Computed values

We ran HSE06+BSE on C7H6N4S [P-1] (at 1.5 GPa) and found that its EB of the lowest-lying direct exciton is 1.050 eV and its excitation energy of the lowest-lying bright excitonic state is 1.750 eV.

When UAs2 (uranium diarsenide) [Pnma] is calculated with DFT-PBEsol, the V/N is 20.6 Å³ per atom. When UAs2 (P4/nmm) is measured, the volume is 21.15 Å³/atom (diffraction).

We ran rev-vdW-DF2 on W3ReS8 [P-6m2] and found that its N(E) within ~0.4 eV of EF is 0.279 states/eV per atom.

We ran r2SCAN-L on MoAs2 [Cmc21] (-2% biaxial strain in the (001) plane) and found that its N(E) within ~0.2 eV of EF is 0.190 states/eV per atom, its strain energy Es is 12.86 meV atom⁻¹ and its mean biaxial stress (tension positive) is -6.009 GPa.

We ran PBE0 on RbKCuP [P21/m] and found that its computed minimum direct energy gap is 2.627 eV.

We ran r2SCAN+D3(BJ) on NbPt2SSe5 [P3m1] (at 3 GPa) and found that its N(E) within ~0.2 eV of EF is 0.308 states/eV per atom.

When ordered Sb2Se1.25S0.25Te1.5 [Cm] is calculated with HSE06+D3(BJ), the computed minimum direct energy gap is 0.638 eV.

We ran optB86b-vdW on Ba2TaPbO6 [P4/mmm] and found that its N(E) within ~0.2 eV of EF is 0.079 states/eV per atom.

We ran PET-OMAD-S (machine-learned potential) on PdInCl6 [P-1] and found that its GH is 15.90 GPa, its E_VRH is 40.19 GPa, its Poisson's ratio from the Hill-averaged bulk and shear moduli is 0.264, its polycrystalline longitudinal sound velocity is 3.525 km s⁻¹, its vt (polycrystal) is 1.997 km s⁻¹ and its Debye temperature from elastic constants is 233.9 K.

When MoCo7 [P-6m2] is calculated with DFT (r2SCAN) (remark: doubtful), the enthalpy of formation is 0.14 eV/atom.

When ordered Mg0.25Cd0.25Hg0.5Se [R3m] (R3m order with 10% unlike pairs) is calculated with DFT (r2SCAN), the V/N is 28.6 Å³ per atom.

When Sc2RuNi [P4/mmm] is calculated with DFT (LDA), the enthalpy of formation is -0.60 eV/atom.